crystal	space group	case	measured	method	remark	result
Cu2ZrBi2	P-3m1, #164	-	-	PBE	-	D(E) averaged from about 0.2 eV below to about 0.2 eV above EF 0.417 states/eV per atom
BaMnSb2	I4/mmm, #139	biaxial ε∥ = +1.2%, (001) plane	unstrained BaMnSb2 (I4/mmm): volume 31.22 Å³/atom (diffraction)	PBE	not the ground state	V/N 31.2 A^3/atom
InGaS2	-	sheet	-	HSE03	-	calculated band gap 2.52 eV
Zr4MoC5	R-3m, #166	+2.4% [0001] uniaxial strain	-	r²SCAN	-	mean lateral strain ε_lat -0.539 %
Au3PS3	R3c, #161	-	-	r²SCAN	-	ΔEf -0.12 eV/atom
AgAl	Cmmm, #65	under an applied pressure of 5 GPa	-	r2SCAN+D3(BJ)	-	D(E) averaged from about 0.2 eV below to about 0.2 eV above EF 0.238 states/eV per atom; Fermi velocity averaged over the Fermi surface 10.67 10⁵ m/s
Ir2TlGe2	P-3m1	on the lattice of Ir2TlSi2	-	PBEsol	-	mean nearest-neighbour (NN) spacing 2.435 Å; ⟨d⟩ from the Ge site to its 5 NNs 2.607 Å
Li2Be2GeS	P4mm, #99	-	-	RPBE	-	directionally averaged hole effective mass (harmonic mean) 0.474 m_e
AuTe2Cl	Cmcm, #63	-	-	PBE	-	distance from tellurium to the furthest atom in its first coordination sphere 2.815 Å
lithium hexafluoroaurate (LiAuF6)	R-3, #148	(0001) plane strained biaxially by +1.6%, remaining dimensions unchanged	-	r²SCAN	without LO-TO splitting	highest-frequency Γ mode without LO–TO splitting 624 cm-1
cubic CsPbF3	Pm-3m	-1% uniaxial strain along [111]	unstrained CsPbF3 (Pm-3m): volume 22.12 Å³/atom (diffraction)	LDA	-	V/N 21.0 A^3/atom
ordered Pb2Mo0.5W0.5CrO6	I4/mmm, #139	-	-	LDA	not the ground state	ΔEf -1.98 eV/atom
ScBN2	P-3m1, #164	-	-	PBE	-	D(E) averaged from about 0.4 eV below to about 0.4 eV above EF 0.281 states/eV per atom
ordered MoS0.25Se1.75	P3m1, #156	biaxial ε∥ = -0.8%, (0001) plane	-	PBE+D3(BJ)	-	V/N 19.2 A^3/atom
InGa3N3Sb	P3m1	-	-	rev-vdW-DF2	-	V/N 16.0 A^3/atom
ordered Na0.5Li0.5Cl0.5Br0.5	R3m, #160	-2.25% [0001] uniaxial strain	-	PBE+D3(BJ)	doubtful	directionally averaged hole effective mass (harmonic mean) 1.071 m_e
TaNbO5	Pmn2_1, #31	biaxial ε∥ = -3%, (001) plane	-	LDA	-	directionally averaged hole effective mass (harmonic mean) 2.160 m_e; mean biaxial stress (tension positive) -11.56 GPa
ordered Hf0.5Zr0.5O2	Pc, #7	biaxial ε∥ = -0.5%, (001) plane	-	HSE06	-	calculated lowest direct bandgap 5.939 eV
cubic LaAlO3	Pm-3m	-	volume 11.11 Å³/atom (diffraction)	SCAN	-	V/N 10.8 A^3/atom
Sr2CaMoO6	Fm-3m, #225	under an applied pressure of 4.5 GPa	Sr2CaMoO6 (P21/c) at ambient pressure: band gap 2.7 eV (powder, diffuse reflectance)	PBEsol	-	calculated band gap 2.05 eV
boron nitride (BN)	P-6m2, #187	(0001) plane strained biaxially by +4.5%, remaining dimensions unchanged	BN (hexagonal (layered), P63/mmc): smallest direct gap 6.42 eV (film, 300 K, photocurrent excitation spectroscopy)	HSE06@PBE	-	calculated lowest direct bandgap 5.482 eV
HfWO5	Pm, #6	(010) plane strained biaxially by -3%, remaining dimensions unchanged	-	PBE	doubtful: the gap is so narrow that the bands may be crossed or inverted	calculated lowest direct bandgap 0.232 eV
ordered Sb1.5P1.5AsGa	R3m, #160	-	-	PET-OMat-S (machine-learned potential)	without LO-TO splitting	highest-frequency Γ mode without LO–TO splitting 353 cm-1
Sc4Fe2InAl	Pmmm	-	-	PBEsol	-	D(E) averaged from about 0.2 eV below to about 0.2 eV above EF 0.381 states/eV per atom
AgAlS2	P3m1	+2% uniaxial strain along [1-100]	-	PBEsol	-	total (electronic + ionic) dielectric constant 20.5
ordered Hf0.5Ti0.5Si2	Amm2, #38	+1.5% [100] uniaxial strain	-	r2SCAN+rVV10	-	D(E) averaged from about 0.2 eV below to about 0.2 eV above EF 0.213 states/eV per atom
LiAlSn2O6	R3, #146	(0001) plane strained biaxially by +2.4%, remaining dimensions unchanged	-	PBEsol	doubtful	directionally averaged hole effective mass (harmonic mean) 2.063 m_e
KLaHfTiO6	F-43m, #216	-	-	WC	-	calculated band gap 2.32 eV
calcium orthoplumbate (Ca2PbO4)	Pbam, #55	-	band gap 2.94 eV (orthorhombic, powder)	HSE06@PBE	-	calculated band gap 2.71 eV
CoCu2	Fm-3m, #225	-	-	PBEsol	-	total magnetic moment per atom 0.54 Bohr magnetons per atom
Ca5Mn2Bi6	Pbam, #55	-	-	PBE	-	ΔEf -0.46 eV/atom
Ba3LaNiO6	R-3c, #167	-	-	r²SCAN	-	largest local spin magnetic moment μ_spin 1.120 Bohr magnetons